Computed values

crystal; space group; case; theory; result; experimental value
Ca2Sb3AsP2; No. 1; -; HSE06; calculated minimum direct band gap 0.741 eV; -
Ag4Ge2S4TeSe; No. 8; (001) biaxial strain, ε = -1%; HSE06; calculated minimum direct band gap 1.461 eV; -
beta-InSe; P63/mmc; -; GW (G₀W₀@HSE06); calculated minimum direct band gap 1.552 eV; band gap 1.34 eV (12 K, photoluminescence)
InB3N4; No. 38; (010) in-plane biaxial strain of +1.5%, no out-of-plane cell relaxation; B1WC; calculated minimum direct band gap 1.984 eV; -
Pb5ZnSe6; No. 12; under uniaxial strain of +3% in the [001] direction; evGW0@PBEsol; calculated minimum direct band gap 0.910 eV; -
BF2; No. 14; at a pressure of 0.5 GPa; mBEEF; calculated minimum direct band gap 5.521 eV; -
MgHg2ZnTe4; No. 115; under uniaxial strain of -0.5% in the [001] direction; WC; calculated minimum direct band gap 0.460 eV; -
C2H4N2Se2; P21/c; -; HSE06+D3; "calculated minimum direct band gap 2.745 eV; hole effective mass (harmonic mean over directions) 1.270 m₀"; -
InSeCl7; No. 1; at a pressure of 3 GPa; TM; calculated minimum direct band gap 3.125 eV; -
LuBiC3N6; No. 146; (0001) biaxial strain, ε = +2%; HSE06; "calculated minimum direct band gap 4.086 eV; strain energy E_s 2.886 meV/atom; average of the two in-plane principal stresses (tension taken as positive) 1.590 GPa"; -
NiCdF6; No. 148; under uniaxial strain of +2% in the [0001] direction; MN12-SX; calculated minimum direct band gap 4.357 eV; -
Ba3SrNb2O9; P-3m1; -1.2% uniaxial strain along [11-20]; PBEsol; calculated minimum direct band gap 3.094 eV; -